Simulation summary

crystal & space group & case & method & remark & result & observed \\
\hline
trigonal Cu$_5$Co & P$\bar{3}$m1, No. 164 & substitutional Pd impurity at the Cu site (Pd$_{\mathrm{Cu}}$) (site 1 of 3), 20% Pd & rev-vdW-DF2 & - & electronic density of states near the Fermi level (within about 0.4 eV) 0.653 states/eV per atom; spin polarization near the Fermi level -46.81 %; total spin magnetic moment of the cell 1.758 μ_B; highest spin moment of any atom 1.668 μ_B & - \\
(100) orthorhombic PdCo$_2$ surface & Immm, No. 71 & 5.2 Å film & PBEsol & - & electron work function 4.54 eV & - \\
(11$\bar{2}$0) trigonal InAgNi surface & P3m1, No. 156 & 4.4 Å film & LDA & - & electronic density of states near the Fermi level (within about 0.2 eV) 0.664 states/eV per atom & - \\
(010) orthorhombic WP$_2$ surface & Cmc2$_1$, No. 36 & 11.2 Å film & PBEsol & doubtful: it includes the strain energy of another functional's geometry & E$_{surf}$ 1.70 J/m2 & - \\
Ge3Si & P3m1 & - & GFN1-xTB (tight binding) & - & calculated energy separation between the highest filled and lowest empty states 0.166 eV & - \\
PbBi & P4/mmm & (110) surface, 7.3 Å film & PBE & - & electronic density of states near the Fermi level (within about 0.2 eV) 0.571 states/eV per atom & - \\
ilmenite NiTiO3 & R-3 & neutral Ti vacancy, 40-atom cell & PBEsol & not the ground state & avg. 1NN radial relaxation around the defect (+ outward, − inward) 0.184 Å; maximum host-atom displacement 0.247 Å & - \\
Hf$_3$S$_4$Se$_2$ & - & sheet & PBEsol & - & calculated maximum gap around the Fermi energy 0.668 eV; calculated energy separation between the highest filled and lowest empty states 0.668 eV & - \\
Bi2O2Se & I4/mmm & (101) surface, 3.7 Å film & r2SCAN & - & ionization potential (IP) 5.25 eV & Bi2O2Se (I4/mmm): ionisation energy 5.1 eV (n-type, valence band level) \\
(11$\bar{2}$0) rhombohedral Ag$_2$Li$_2$Cl$_3$Br surface & R3m, No. 160 & 5.7 Å film & PBEsol & - & ionization potential (IP) 5.59 eV & - \\
LiSbTe2 & R-3m & (11-20) surface, 4.3 Å film & PBE+D3(BJ) & doubtful: it includes the strain energy of another functional's geometry & E$_{surf}$ 0.48 J/m2 & - \\
tetragonal Ti$_2$LaKO$_6$ & I$\bar{4}$2m, No. 121 & - & MS2 & - & volume per atom 11.9 A^3/atom & - \\
(001) orthorhombic V$_2$Cl surface & C222, No. 21 & 17.2 Å film & PBE & - & mean nearest-neighbour distance 2.396 Å; film thickness measured between the outermost atomic centers 15.31 Å; minimum distance between any two atoms 2.380 Å & - \\
trigonal ZnCuO$_2$ & P3m1, No. 156 & substitutional F impurity at the O site (F$_{\mathrm{O}}$) (site 2 of 6), 1 in 18 & PBEsol & - & electronic density of states near the Fermi level (within about 0.4 eV) 0.618 states/eV per atom & - \\
triclinic PdCuNa$_4$F$_8$ & P$\bar{1}$, No. 2 & - & HSE06 & - & calculated band gap E$_g$ 3.44 eV & - \\
silver subfluoride (Ag2F) & P-3m1 & (10-10) surface, 10.2 Å film & MACE-MPA-0 (machine-learned potential) & - & E$_{surf}$ 0.59 J/m2 & - \\
(001) ε-FeSi surface & - & 4.4 Å film & PBE & doubtful & E$_{surf}$ 2.00 J/m2 & - \\
(110) tetragonal GeAlAsSe surface & P4/mmm, No. 123 & 8.2 Å film & rVV10 & - & electron work function 4.19 eV & - \\
(010) orthorhombic WHfO$_4$ surface & Pmmm, No. 47 & 3.4 Å film & WC & - & calculated band gap E$_g$ 0.00 eV & - \\
trigonal Al$_5$GaN$_6$ & P3m1, No. 156 & - & PBEsol & - & lattice parameter along the a axis 3.124 Å; lattice parameter c 15.06 Å & - \\
chalcopyrite ZnGeP$_2$ & - & neutral P vacancy defect (Vac$_{\mathrm{P}}$), 32-atom cell & PBE & doubtful: the moment doesn't fit the electron count, so bands are partly filled on this k-mesh & calculated maximum gap around the Fermi energy 0.660 eV; calculated energy separation between the highest filled and lowest empty states 0.000 eV & undoped ZnGeP2 (I-42d): band gap 2.0 eV (single crystal, absorption edge and electroreflectance) \\
Mg2CdO3 & Immm & (010) surface, 4.5 Å film & PBE & - & ionization potential (IP) 5.07 eV & - \\
CdSnMoO6 & P312 & neutral H interstitial, 27-atom cell & r2SCAN & - & calculated maximum gap around the Fermi energy 2.049 eV; calculated energy separation between the highest filled and lowest empty states 0.354 eV & - \\
(001) orthorhombic HfO$_2$ surface & Pbca, No. 61 & 5.1 Å film & PBE & - & E$_{surf}$ 1.50 J/m2 & - \\
(100) tetragonal AlGaP$_2$ surface & P$\bar{4}$m2, No. 115 & 13.6 Å film & PBEsol & doubtful: it includes the strain energy of another functional's geometry & E$_{surf}$ 0.94 J/m2 & - \\
orthorhombic Sb$_2$Se$_3$ & Pnma, No. 62 & - & LDA & - & hole effective mass (harmonic mean over directions) 0.417 m_e & - \\
cubic AlCoNbTa & F$\bar{4}$3m, No. 216 & substitutional Mn impurity at the Nb site (Mn$_{\mathrm{Nb}}$), 1 in 8 & LAK & - & electronic density of states near the Fermi level (within about 0.4 eV) 0.562 states/eV per atom; spin polarization near the Fermi level -13.67 %; total spin magnetic moment of the cell 24.36 μ_B; highest spin moment of any atom 1.697 μ_B & - \\
Ca3CdO4 & P4/mmm & (110) surface, 4.8 Å film & PBEsol & - & E$_{surf}$ 0.69 J/m2 & - \\
(0001) hcp Mg surface & - & 7.7 Å film & LDA & doubtful: the k-mesh, or the interpolation on it, may be too coarse & electronic density of states near the Fermi level (within about 0.2 eV) 0.431 states/eV per atom & - \\
monoclinic Zn$_3$Hg$_2$S$_5$ & Cm, No. 8 & neutral S vacancy defect (Vac$_{\mathrm{S}}$) (site 4 of 5), 30-atom cell & PBE0@PBE & - & calculated maximum gap around the Fermi energy 2.072 eV; calculated energy separation between the highest filled and lowest empty states 2.072 eV & - \\
marcasite-type RuAs$_2$ & - & neutral As-on-Ru antisite (As$_{\mathrm{Ru}}$), 24-atom cell & r2SCAN & - & avg. 1NN radial relaxation around the defect (+ outward, − inward) 0.129 Å; maximum host-atom displacement 0.164 Å & - \\
rock-salt TaC & Fm$\bar{3}$m, No. 225 & neutral Ta vacancy defect (Vac$_{\mathrm{Ta}}$), 32-atom cell & PBEsol & - & avg. 1NN radial relaxation around the defect (+ outward, − inward) 0.014 Å; maximum host-atom displacement 0.062 Å & - \\